[r2SCAN+rVV10] ZrS2 in P63mc, sheet, 3 layers (remark: doubtful): ionization energy = 6.65 eV; vs experiment: ZrS2 (P-3m1): ionisation energy 6.9 eV (single crystal, (001) face, photoemission threshold)
[DFT (PBEsol)] Ti3MoSi8 in C222, neutral Si vacancy (next to 5 Si and 5 Ti), 36-atom cell: density of states within about 0.4 eV of the Fermi level = 0.393 states/eV per atom
[DFT (PBE)] RhPd in P4/mmm, (110) surface, 7.7 Å film: work function = 5.14 eV
[PBE+D3(BJ)] ZnPTe3 in C2/m, freestanding sheet, N = 2 layers: cleavage energy = 0.37 J/m2
[DFT (PBE)] Cu2TeSe (11-20) surface in P-6m2, 4.1 Å thick: mean distance to the nearest neighbour = 2.493 Å, distance between the film's outermost nuclei = 2.781 Å, shortest distance between two atoms = 2.451 Å
[DFT (PBEsol)] HfZrSe4, neutral point defect V_Hf in a sheet, 36 atoms per supercell (remark: doubtful: the moment doesn't fit the electron count, so bands are partly filled on this k-mesh): net spin moment of the cell = 1.5 μB, largest spin moment on one atom = 0.200 μB
[DFT (r2SCAN)] PdTeSe in P213: volume = 22.6 Å³/atom
[PBE+D3(BJ)] In4GaSb5 (11-20) surface in R3m, 4.6 Å thick: electron affinity = 3.78 eV
[SCAN] Sn2Pb3SSe4 in Cm, point defect In_Pb (site 1 of 3), 11.1% In doping: calculated gap between filled and empty levels = 0.000 eV
[PBE+D4] InGaN2 (11-20) surface in P3m1, 8.4 Å thick (remark: doubtful: it includes the strain energy of another functional's geometry): surface energy = 1.60 J/m2
[DFT (PBE)] Si2GeC in P-4m2 (remark: doubtful: the cell and its end members may not have kept one structure): energy of mixing from SiC and SiGe in the F-43m structure = 426.3 meV/atom
[MACE-MPA-0 (machine-learned potential)] WMoSi4 in C2/m (remark: without LO-TO splitting): highest zone-center phonon frequency = 400 cm-1